| Compound | Symmetry | System | Method | Result | experiment |
|---|---|---|---|---|---|
| CuSb | P63/mmc, no. 194 | - | Eliashberg theory (on r²SCAN's linear response, with PBEsol's spin-orbit correction) | r2SCAN superconducting coherence length in the clean limit, including any spin-orbit correction 353 nm; electron–phonon coupling constant times mean square phonon energy (r2SCAN, including any spin–orbit correction) 91 meV²; α²F-weighted log-average phonon energy from r2SCAN, including any correction for SOC 10.0 meV | - |
| orthorhombic perovskite ScYO3 | - | gap: G0W0 | G₀W₀@r²SCAN | computed lowest direct QP bandgap (G0W0, before subtracting the exciton binding energy) 7.16 eV | - |
| BiPtSbO6 | P-31c | - | r²SCAN+rVV10 | mean atomic volume 13.2 A^3/atom | - |
| (112)-oriented In2La4O surface | I4/mmm, no. 139 | - | PBEsol | surface formation energy 0.81 J/m² | - |
| monoclinic SiP2O7 | - | - | r²SCAN+rVV10 | mean atomic volume 10.7 A^3/atom | volume = 11.01 Å³/atom (diffraction) |
| LiSiS2 | P2/c | - | r²SCAN+rVV10 | bulk elastic modulus 38 GPa | - |
| CdMgSeS | Pna21, no. 33 | - | r²SCAN | mean atomic volume 25.7 A^3/atom | - |
| ZnCu2B2O6 | P21/c, no. 14 | - | r²SCAN+U | mean atomic volume 10.0 A^3/atom | - |
| BeCd3Te4 | P-43m, no. 215 | - | strained cells' levels (r²SCAN, without spin-orbit coupling) | hole deformation potential 1.6 eV | - |
| VS3 | P21/m, no. 11 | - | HSE06 | computed E_gap 1.54 eV | - |
| Sr2CuCoN2 | Pmmm | temperature: 300 | HSE06 | relative contribution of four-phonon processes to the scattering of heat-carrying modes at room temperature, from the Boltzmann transport equation with HSE06 9.6 %; MFP below which phonons contribute 50% of κ_lat at room temperature (HSE06, BTE) 38.3 nm | - |
| PaPb3 | Pm-3m | - | r²SCAN, with independent particles | film extinction coefficient at 365 nm 3.40; optical constant n of the film at a wavelength of 365 nm 2.00 | - |